formula & symmetry & theory & result & experiment \\
\hline
monoclinic thallium copper tantalum sulfide (Tl3Cu3Ta2S8) & C2, monoclinic & HSE06 & calculated min. direct gap 3.03 eV & - \\
tetragonal chromium selenide (CrSe) & P42/mmc, tetragonal & HSE06 & calculated min. direct gap 1.99 eV & - \\
triclinic magnesium scandium tantalum oxide (Mg2ScTaO6) & P-1, triclinic & HSE06 & calculated min. direct gap 5.81 eV & - \\
Ag2HgI4 & P21/m & r2SCAN & calculated min. direct gap 1.38 eV & Ag2HgI4 (I-4): band gap = 2.45 eV (nanostructure, diffuse reflectance) \\
monoclinic potassium titanium sulfide (K4Ti3S14) & C2/c, monoclinic & r²SCANh & calculated min. direct gap 2.13 eV; theoretical density 2.45 g/cm^3 & - \\
monoclinic Ge2ICl3 & Pm, monoclinic & HSE06 & calculated min. direct gap 3.29 eV & - \\
cubic Ag3PO4 & - & HSE06 & calculated min. direct gap 1.92 eV & - \\
tetragonal CeTh2O4Se2 & I4/mmm, tetragonal & HSE06 & calculated min. direct gap 0.87 eV & - \\
hexagonal AlO(OH) & P63mc, hexagonal & HSE06 & calculated min. direct gap 8.06 eV & - \\
GaSbO4 & I41md & HSE06 & calculated min. direct gap 2.94 eV; theoretical density 6.60 g/cm^3; E_hull (compound itself excluded from the hull) -101 meV/atom & GaSbO4 (tetragonal, P42/mnm): density = 6.57 g/cm³ (powder, from lattice parameters, X-ray density) \\
tetragonal rubidium silver tantalum sulfide (RbAg2TaS4) & I-42m, tetragonal & HSE06 & calculated min. direct gap 1.63 eV; calculated band-gap energy (incl. SOC) 1.62 eV & - \\
tetragonal sodium calcium tantalum oxide (Na2CaTa2O7) & I4/mmm, tetragonal & HSE06 & calculated min. direct gap 4.13 eV; theoretical density 5.90 g/cm^3; E_hull (compound itself excluded from the hull) 44 meV/atom & - \\
monoclinic mercury zinc iodide (HgZnI4) & P21/m, monoclinic & HSE06+D3 & calculated min. direct gap 2.49 eV; calculated band-gap energy (incl. SOC) 2.16 eV; theoretical density 5.84 g/cm^3; E_hull (compound itself excluded from the hull) 3 meV/atom & - \\
rhombohedral LaGaO3 & R-3c & HSE06 & calculated min. direct gap 5.62 eV; theoretical density 7.26 g/cm^3; E_hull (compound itself excluded from the hull) 12 meV/atom & LaGaO3 (Pnma): band gap = 4.4 eV; LaGaO3 (perovskite, Pnma): density = 7.208 g/cm³ (from unit-cell volume) \\
monoclinic BaBrO2(ClO2) & Cm, monoclinic & r2SCAN & calculated min. direct gap 2.56 eV & - \\
orthorhombic lead hafnium oxide (PbHfO3) & Ima2, orthorhombic & HSE06 & calculated min. direct gap 3.91 eV & PbHfO3 (perovskite, Pbam): band gap = 3.4 eV (optical measurement) \\